{"compound": "rhombohedral KLaTe2", "space_group": "R-3m", "method": "PBE", "lattice parameter a [angstrom]": 4.722, "length of lattice vector c [angstrom]": 24.67, "volumetric mass density [g cm⁻³]": 4.531, "average distance from each atom to its closest neighbor [angstrom]": 3.337, "experiment": "a = 4.66, c = 24.41 Å"}
{"compound": "tetragonal Sr4MoFe3O12", "space_group": "P4/mmm", "method": "PBEsol", "lattice parameter a [angstrom]": 5.462, "length of lattice vector c [angstrom]": 7.669, "volumetric mass density [g cm⁻³]": 5.850, "average distance from each atom to its closest neighbor [angstrom]": 2.059, "shortest Mo–neighbor distance in the first coordination shell [angstrom]": 1.903, "d_max from Mo to its first coordination shell [angstrom]": 1.917}
{"compound": "BaCaF2Cl2", "space_group": "R-3m", "method": "PBE", "lattice parameter a [angstrom]": 4.186, "length of lattice vector c [angstrom]": 29.54, "volumetric mass density [g cm⁻³]": 3.182, "average distance from each atom to its closest neighbor [angstrom]": 2.753}
{"compound": "SnSSe", "space_group": "C2/m", "system": "+0.5% uniaxial strain along [010]", "method": "PBE+D3(BJ)", "lattice parameter a [angstrom]": 13.46, "lattice parameter b [angstrom]": 3.776, "length of lattice vector c [angstrom]": 6.483, "volumetric mass density [g cm⁻³]": 5.242, "average distance from each atom to its closest neighbor [angstrom]": 2.635, "shortest S–neighbor distance in the first coordination shell [angstrom]": 2.594}
{"compound": "rhombohedral ScZnInO4", "space_group": "R3m", "system": "(0001) biaxial strain, ε = +2%", "method": "PBE", "lattice parameter a [angstrom]": 3.506, "length of lattice vector c [angstrom]": 26.42, "volumetric mass density [g cm⁻³]": 5.122, "average distance from each atom to its closest neighbor [angstrom]": 2.070, "shortest Zn–neighbor distance in the first coordination shell [angstrom]": 1.996, "d_max from Zn to its first coordination shell [angstrom]": 2.089}
{"compound": "trigonal HfZr2S6", "space_group": "P-3m1", "system": "(0001) biaxial strain, ε = -1.5%", "method": "PBEsol", "lattice parameter a [angstrom]": 4.616, "length of lattice vector c [angstrom]": 8.879, "volumetric mass density [g cm⁻³]": 5.609, "average distance from each atom to its closest neighbor [angstrom]": 2.542, "shortest Zr–neighbor distance in the first coordination shell [angstrom]": 2.547, "d_max from Zr to its first coordination shell [angstrom]": 2.700}
{"compound": "hexagonal ordered ZrS1.5Se0.5", "space_group": "P-6m2", "method": "rev-vdW-DF2", "lattice parameter a [angstrom]": 3.588, "length of lattice vector c [angstrom]": 24.73, "volumetric mass density [g cm⁻³]": 4.308, "average distance from each atom to its closest neighbor [angstrom]": 2.606}
{"compound": "hexagonal CdTe", "system": "starting from the wurtzite structure", "method": "PBE", "lattice parameter a [angstrom]": 4.658, "length of lattice vector c [angstrom]": 7.639, "volumetric mass density [g cm⁻³]": 5.552, "average distance from each atom to its closest neighbor [angstrom]": 2.855, "minimum nearest-neighbour distance for Cd [angstrom]": 2.855, "experiment": "a = 4.57, c = 7.47 Å (hexagonal), density = 5.9 g/cm³ (wurtzite, 300 K)"}
{"compound": "TmNiPb", "space_group": "Pnma", "method": "PBE", "lattice parameter a [angstrom]": 7.079, "lattice parameter b [angstrom]": 4.517, "length of lattice vector c [angstrom]": 7.796}
{"compound": "monoclinic ordered BiTa0.5Nb0.5O4", "space_group": "Pm", "system": "under uniaxial strain of +1.5% in the [100] direction", "method": "PBEsol", "lattice parameter a [angstrom]": 4.629, "lattice parameter b [angstrom]": 3.214, "length of lattice vector c [angstrom]": 11.36, "volumetric mass density [g cm⁻³]": 8.056, "average distance from each atom to its closest neighbor [angstrom]": 2.042, "shortest Ta–neighbor distance in the first coordination shell [angstrom]": 1.900}
{"compound": "hcp Cu", "space_group": "P63/mmc", "method": "PBE", "lattice parameter a [angstrom]": 2.571, "length of lattice vector c [angstrom]": 4.195, "volumetric mass density [g cm⁻³]": 8.788, "average distance from each atom to its closest neighbor [angstrom]": 2.570, "shortest Cu–neighbor distance in the first coordination shell [angstrom]": 2.570, "d_max from Cu to its first coordination shell [angstrom]": 2.571, "experiment": "Cu (fc cubic, Fm-3m): density = 8.96 g/cm³ (293 K)"}
{"compound": "trigonal Rb2CuBiCl6", "space_group": "P-3m1", "method": "PBEsol", "lattice parameter a [angstrom]": 7.210, "length of lattice vector c [angstrom]": 6.198, "volumetric mass density [g cm⁻³]": 3.905, "average distance from each atom to its closest neighbor [angstrom]": 2.761}